DFT-PBE predicts that KEuAu2Al2 in Cm has a lattice parameter a of 10.87 angstrom, a cell parameter along the b axis of 4.871 angstrom, a lattice parameter c of 7.621 angstrom, a crystal density of 7.275 g/cm³, an avg. NN distance rNN of 2.808 angstrom and a β angle of the conventional unit cell of 133.7 °. DFT (r2SCAN) gives a molybdenum dopant on a hafnium site (Mo_Hf) in D023 hafnium trialuminide (1 in every 10 substituted) a density of electronic states g(E) within roughly 0.4 eV on either side of the Fermi level of 0.291 states/eV per atom. DFT (LDA) gives Mg3Ru2(001) surface in P4132 (3.5 Å thick) a workfunction of 3.58 eV. WC gives Zn4Se2STe in Pmm2 (remark: doubtful: it includes the strain energy of another functional's geometry) a formation enthalpy of -0.56 eV/atom. DFT-PBE predicts that YScInN3(010) surface in Imm2 (4.7 Å thick) has a γ_surf of 0.83 J/m². RPBE gives YSc2InN4(100) surface in I4/mmm (9.3 Å thick) a theoretical band gap of 0.99 eV. PW91 gives the (010) surface of Cd2ZnS2Se in Imm2 (8.3 Å film) a theoretical band gap of 1.49 eV. DFT (LDA) gives rutile germanium(IV) oxide(100) surface (9.0 Å thick) a γ_surf of 1.37 J/m². DFT-PBEsol gives LiCd(10-10) surface in R-3m (3.5 Å thick) (remark: doubtful) a density of electronic states g(E) within roughly 0.2 eV on either side of the Fermi level of 0.426 states/eV per atom. PBE0@PBE predicts that WSSe in R3m has a theoretical widest band gap in the vicinity of the Fermi level of 1.906 eV and a theoretical E_gap (HOMO-LUMO) of 1.906 eV. In experiments on WSSe (R3m), the optical gap is 1.84 eV (film, 1 layer, photoluminescence band centre). DFT (LDA) predicts that a neutral indium vacancy defect (v_In) in InGa2P3 in P63mc (supercell of 36 atoms) (remark: doubtful) has a M_tot per cell of 0.950 μ_B. DFT-PBEsol gives a (110)-oriented slab of cadmium(II) telluride (CdTe) (about 14 Å thick, with sulfur in place of the outermost tellurium) a conduction band minimum below the vacuum level of 4.53 eV. DFT-PBE predicts that molybdenum triselenide (MoSe3) in P4/ncc has a theoretical band gap of 0.17 eV. MACE-MPA-0 (machine-learned potential) predicts that neutral molybdenum on the tantalum site (Mo_Ta) in TaWMo2 in Fm-3m (32-atom simulation cell, with respect to the elemental phases) has a formation energy of 0.39 eV. DFT-PBEsol predicts that LaAg2Mg in Fm-3m has a density of electronic states g(E) within roughly 0.4 eV on either side of the Fermi level of 0.728 states/eV per atom. PW91 predicts that As substituting for S in ReSTe in F-43m (12.5% As) has a theoretical E_gap (HOMO-LUMO) of 0.000 eV. DFT (LDA) gives MgAl2(11-20) surface in P-3m1 (4.4 Å thick) a γ_surf of 0.96 J/m². MACE-MPA-0 (machine-learned potential) predicts that Li4ClF3 in Pm-3m has a V/N of 11.2 Å^3/atom. DFT-PBEsol gives fcc palladium(001) surface (9.8 Å thick) a density of electronic states g(E) within roughly 0.2 eV on either side of the Fermi level of 2.207 states/eV per atom. DFT-PBE gives PtNiGeSi(010) surface in P21/m (5.4 Å thick) an avg. NN distance rNN of 2.326 angstrom, a slab thickness d between the centres of the outermost atoms of 3.713 angstrom and a shortest interatomic distance of 2.237 angstrom. PBE+SOC gives the (100) surface of GeTe in Pnma (18.0 Å film) an E_vac − E_VBM of 4.19 eV. DFT (LDA) predicts that ordered ZnSe0.8Te0.2 in R3m has a Debye temperature from elastic constants of 268.6 K. MEAM (force field) gives Co3Pd(100) surface in Imm2 (3.9 Å thick) a γ_surf of 2.15 J/m². DFT (LDA) gives a 2D form of YCBr in C2/m (number of layers: 2) a theoretical band gap of 0.00 eV. Experiment gives bulk YCBr (C2/m) a band gap of 0 eV (a metal, no gap). DFT (r2SCAN) gives CaCu5-type LaCu5 in P6/mmm a density of electronic states g(E) within roughly 0.4 eV on either side of the Fermi level of 0.594 states/eV per atom. DFT-PBEsol gives HfWO4 in Pmmm a density of electronic states g(E) within roughly 0.4 eV on either side of the Fermi level of 0.485 states/eV per atom. PBE+D3(BJ) gives a 2D form of HfZrTaS6 in Cm (1L nanosheet) a cleavage energy Ecl of 0.46 J/m². DFT-PBEsol gives TaWSi4(010) surface in Cmmm (16.0 Å thick) a workfunction of 4.33 eV. DFT (r2SCAN) predicts that ordered Mg0.4Zn0.6S in R3m (remark: doubtful: it includes the strain energy of another functional's geometry) has a formation enthalpy of -1.25 eV/atom. WC predicts that NiAs-type SnCu(10-10) surface in P63/mmc (7.1 Å thick) has a density of electronic states g(E) within roughly 0.2 eV on either side of the Fermi level of 0.488 states/eV per atom. MACE-MPA-0 (machine-learned potential) gives glaserite-type K3NaSe2O8 in P-3m1 a formation enthalpy of -1.55 eV/atom. DFT-PBE gives a neutral tin vacancy defect (v_Sn) (site 2 of 2) in SnGe2 in P3m1 (supercell of 24 atoms) a density of electronic states g(E) within roughly 0.4 eV on either side of the Fermi level of 0.241 states/eV per atom.